First-principles data

Pd4InGaAl4 [C2/m, monoclinic] (at p = 9 GPa) was studied in HISS, where its N(E) within ~0.2 eV of EF equals 0.194 states/eV per atom.
CuZn2Al [Pmm2, orthorhombic] was studied in r2SCAN, where its a equals 2.732 Å, its b equals 4.246 Å, its c equals 4.682 Å, its density equals 6.767 g cm⁻³ and its mean nearest-neighbour distance equals 2.627 Å.
Within HSE03, CuBrCl [P21/m, monoclinic] (cell parameters taken from AgBrCl) is found to have a largest atomic spin magnetic moment of 0.584 μ_B.
Within TPSS, ZrNiCu4 [F-43m, cubic] (cell parameters taken from ZrAuCu4) is found to have a N(E) within ~0.2 eV of EF of 0.452 states/eV per atom.
Zn3IrAu2 [P4/mmm] was studied in MACE-MPA-0 (machine-learned potential), where its lowest q = 0 optical phonon frequency ν_opt (minus sign if imaginary) equals 45.87 cm-1.
Within r2SCAN+D4, Be2CdZn2S5 [R3m, rhombohedral] is found to have a V/N of 18.3 Å^3/atom.
Within PBEsol, Ta3Cu [Cmmm, orthorhombic] is found to have a transverse elastic wave velocity in the polycrystal of 2.009 km s⁻¹ and a Debye temperature from elastic constants of 266.0 K.
WRu2Ni [I4/mmm, tetragonal] was studied in r2SCAN+SOC, where its N(E) within ~0.2 eV of EF equals 1.028 states/eV per atom.
Within rev-vdW-DF2, TlTeS [P1, triclinic] is found to have an electron effective mass m* of 0.21 mₑ.
Within r2SCAN+D3(BJ), Sn2PtS4Se2 [P3m1] (on the lattice of Ti2PtS4Se2) is found to have a lowest q = 0 optical phonon frequency ν_opt (minus sign if imaginary) of 28.88 cm-1.
Within PET-OMat-S (machine-learned potential), ZrNiCuAl [F-43m, cubic] is found to have a B0 of 138 GPa.
AlBAs2 [P-4m2, tetragonal] was studied in LDA, where its lowest q = 0 optical phonon frequency ν_opt (minus sign if imaginary) equals 72.07 cm-1.
FeAgNi [I4mm, tetragonal] was studied in PBEsol, where its V/N equals 12.9 Å^3/atom.
Experiment gives TiRh (phase not stated) a band gap of 0 eV (a metal, no gap). Within LDA, TiRh [Cmmm, orthorhombic] is found to have a calculated band gap of 0.00 eV.
When PtGa2 (Fm-3m) is measured, the volume is 17.21 Å³/atom (diffraction). Within r2SCAN, fluorite-type PtGa2 [Fm-3m, cubic] is found to have a V/N of 17.4 Å^3/atom.
Within MACE-MPA-0 (machine-learned potential), Mg3CdGe8 [R-3m, rhombohedral] is found to have a B0 of 50 GPa.
Sc2Pd3Sn2 [R3m, rhombohedral] was studied in r2SCAN, where its N(E) within ~0.2 eV of EF equals 0.639 states/eV per atom.
Within PBEsol, Na2CdSnS4 [I-4] is found to have a relative permittivity εr (electronic contribution, averaged over directions) of 4.631, a long-wavelength refractive index n∞ averaged over polarisation directions of 2.152 and an optical anisotropy Δn (ne − no) of 0.041.
Within PBEsol, HInS2 [R3m, rhombohedral] is found to have an electron effective mass m* of 0.20 mₑ.
Within PET-OMat-S (machine-learned potential), PbGe4SSe4 [R3m] is found to have a G_VRH of 19.14 GPa, a Hill Young's modulus EH of 48.34 GPa, a single-crystal elastic constant C11 of 77.73 GPa, a single-crystal elastic constant C12 of 22.02 GPa, a single-crystal elastic constant C13 of 24.48 GPa and a single-crystal elastic constant C33 of 33.56 GPa.
Within LDA, Ni5Al3 [Cmmm] is found to have a V/N of 10.9 Å^3/atom.
Within PBEsol, KMg4SbBi2 [P4/mmm] is found to have a V/N of 30.7 Å^3/atom.
Within r2SCAN, TiGe3O8 [C2/m, monoclinic] (cell parameters taken from SnGe3O8) is found to have a mean nearest-neighbour distance of 1.913 Å and an average Ti-site bond length (6 nearest neighbors) of 1.972 Å.
Within r2SCAN0, Cd5SeTe4 [R3m, rhombohedral] (ε_biax = -3% in the (0001) plane) is found to have a V/N of 32.3 Å^3/atom.
HfZrZnN [C2/m, monoclinic] was studied in LDA, where its V/N equals 14.9 Å^3/atom.
Within HSE06, Ti6CSb [R-3, rhombohedral] (remark: without LO-TO splitting) is found to have an ω_max(Γ) of 689 cm-1.
WRu2Si [P4/mmm, tetragonal] was studied in rSCAN (remark: doubtful: it includes the strain energy of another functional's geometry), where its formation energy from the elements equals -0.35 eV per atom.
Within RPA@r2SCAN, Ti2GeO [R3m, rhombohedral] is found to have a formation energy from the elements of -1.41 eV per atom.
Within PET-OMAD-S (machine-learned potential), Ga2S2Se [I41md] is found to have a single-crystal elastic constant C44 of 22.15 GPa, a highest Gamma-point phonon wavenumber of the calculated cell of 379.9 cm-1, a polycrystalline Poisson's ratio ν (Hill average) of 0.207, a longitudinal sound velocity vl (polycrystalline) of 3.712 km s⁻¹, a transverse elastic wave velocity in the polycrystal of 2.256 km s⁻¹ and a Debye temperature from elastic constants of 255.6 K.
Within BEEF-vdW, RuAu [P-3m1, trigonal] is found to have a basal-plane ρλ of 6.053 10⁻¹⁶ Ω m² and a (ρλ)_c of 22.92 10⁻¹⁶ Ω m².
Sr2Au2ZnSi5 [Amm2, orthorhombic] (uniaxial strain ε = -1% along [100]) was studied in mBEEF, where its V/N equals 19.4 Å^3/atom.
Cs3PS3 [R3m, rhombohedral] (uniaxial strain ε = +0.75% along [1-100]) was studied in r2SCAN, where its calculated band gap equals 2.76 eV.